Simulation summary

## rhombohedral bismuth ferrite (R3c), ε_biax = -4.5% in the (0001) plane
PET-OMat-S (machine-learned potential) results
remark: not the ground state
volume: 12.3 Å³ per atom
expt.: unstrained BiFeO3 (R3c): volume = 12.36 Å³/atom (296 K, diffraction)

## TiO2(B) (C2/m), -1% uniaxial strain along [010]
GFN1-xTB (tight binding) results
energy relative to the unstrained cell: 0.584 meV/atom
uniaxial stress, positive in tension: -1.795 GPa

## Ag3AuI4 (P3m1), ε_biax = -0.5% in the (0001) plane
PBE+D3(BJ) results
volume: 30.5 Å³ per atom

## ordered Sc0.5Ga0.5N (Pmmn), with the lattice vectors of ScInN2
HSE03 results
calculated smallest direct gap: 2.010 eV

## GeSiN2O (Cm), biaxially strained by -2.25% in the (001) plane, cell otherwise fixed
GGA-PBE results
mean distance to the nearest neighbour: 1.711 Å
shortest distance from O to its first shell of neighbours: 1.633 Å
longest distance from O to its first shell of neighbours: 1.769 Å

## OsFeSb3As (Pm)
GGA-PBEsol results
remark: doubtful
density of states within about 0.2 eV of the Fermi level: 0.304 states/eV per atom

## alumina (R3m), +0.8% [0001] uniaxial strain
PET-MAD-S 1.6+D3(BJ) (machine-learned potential) results
volume: 9.0 Å³ per atom
expt.: unstrained Al2O3 (R-3c): volume = 8.47 Å³/atom (diffraction)

## Ba2ZrTiO6 (Pmm2), ε_biax = +0.5% in the (010) plane
GGA-PBE results
calculated band gap: 2.35 eV
expt.: unstrained Ba2ZrTiO6 (alloy, Pm-3m): band gap = 3.3 eV (diffuse reflectance)

## RuFe2Co (P4/mmm)
GGA-PBEsol results
density of states within about 0.2 eV of the Fermi level: 1.239 states/eV per atom
spin polarisation near the Fermi level: -1.99 %
largest spin moment on one atom: 2.782 μB

## Na4NiV2O6 (C2/m)
PBE+U results
lattice constant a: 8.136 Å
lattice constant b: 5.865 Å
lattice constant c: 8.086 Å
β of the conventional cell: 90.40 °

## Cs2Co3TiF12 (C2/m)
PBE+U results
lattice constant a: 12.81 Å
lattice constant b: 7.383 Å
lattice constant c: 7.676 Å
β of the conventional cell: 123.8 °

## Ge2SbInS5 (P3m1)
DFT-LDA results
volume: 20.5 Å³ per atom

## InAl2Sb3 (P3m1), +1.5% uniaxial strain along [1-100], other dimensions held
GW (G0W0 from PBE) results
calculated band gap: 0.82 eV

## bulk Janus 3R-MoSSe
DFT-LDA results
calculated band gap: 0.61 eV
expt.: MoSSe (P3m1): optical gap = 1.68 eV (film, 1 layer, photoluminescence)

## Ca2ScTaO6 (Pmm2)
DFT-LDA results
energy of formation: -3.58 eV per atom

## sodium antimonide (P63/mmc), with the lattice vectors of Na3As
HSE results
calculated smallest direct gap: 1.554 eV
expt.: Na3Sb (hexagonal, P63/mmc): band gap = 1.1 eV (n-type photocathode)

## Hf2VN3 (Immm), spins alternating (110) planes
GGA-PBEsol results
net moment: 0.00 μB per atom

## ZnMnSeS (P3m1), ε_biax = -1.6% in the (0001) plane
GGA-PBE results
lattice constant a: 3.946 Å
lattice constant c: 26.70 Å
density: 4.269 g/cm³
mean distance to the nearest neighbour: 2.427 Å
shortest distance from Zn to its first shell of neighbours: 2.361 Å
longest distance from Zn to its first shell of neighbours: 2.470 Å

## In2AlAs2Sb (Imm2), ε_biax = +1.2% in the (010) plane
GGA-PBE results
volume: 30.4 Å³ per atom

## half-Heusler MnPtSn, under an applied pressure of 3 GPa
GGA-PBEsol results
remark: without LO-TO splitting
top optical phonon: 190 cm⁻¹

## perovskite potassium magnesium fluoride, -1.5% [110] uniaxial strain
GW (G0W0 from PBE) results
calculated smallest direct gap: 11.71 eV

## WSSe (P-6m2), under an applied pressure of 4.5 GPa
GW (G0W0 from PBE) results
calculated band gap: 0.73 eV
expt.: WSSe (P3m1): optical gap = 1.9 eV (film, 1 layer, 0 K, photoluminescence)

## Sc3GaAlN5 (I4mm), ε_biax = +0.75% in the (001) plane
r²SCAN results
mean electron mass: 0.29 electron masses

## InGaAl2P4 (P3m1), P3m1 ordering, 40% unlike pairs
MACE-MPA-0 (machine-learned potential) results
volume: 22.2 Å³ per atom

## 3R-molybdenum disulfide (R3m)
DFT-LDA results
volume: 16.8 Å³ per atom
expt.: volume = 17.73 Å³/atom (diffraction)

## zinc sulfide (P63mc)
Stillinger-Weber (force field) results
volume: 19.8 Å³ per atom
expt.: volume = 19.78 Å³/atom (16-layer polytype, diffraction)

## Pb3CGe2 (P3m1)
PET-OMat-S (machine-learned potential) results
shear modulus (Hill average): 17.19 GPa
Young's modulus (Hill average): 45.38 GPa
elastic constant C11: 63.24 GPa
elastic constant C12: 31.54 GPa
elastic constant C13: 27.33 GPa
elastic constant C33: 79.88 GPa

## La3LuO6 (Pm)
HSE results
calculated smallest direct gap: 5.569 eV

## gray tin (tin)
r²SCAN results
density of states within about 0.2 eV of the Fermi level: 0.026 states/eV per atom

## In3SbS3 (R3c)
GGA-PBEsol results
volume: 24.6 Å³ per atom

## BaLaBi (I4/mmm)
LAK results
density of states within about 0.2 eV of the Fermi level: 1.152 states/eV per atom

## Hg2AsF (P-6m2), +0.75% biaxial strain in the (0001) plane
PBE+D3(BJ) results
density of states within about 0.2 eV of the Fermi level: 0.271 states/eV per atom
mean Fermi velocity: 5.851 10⁵ m/s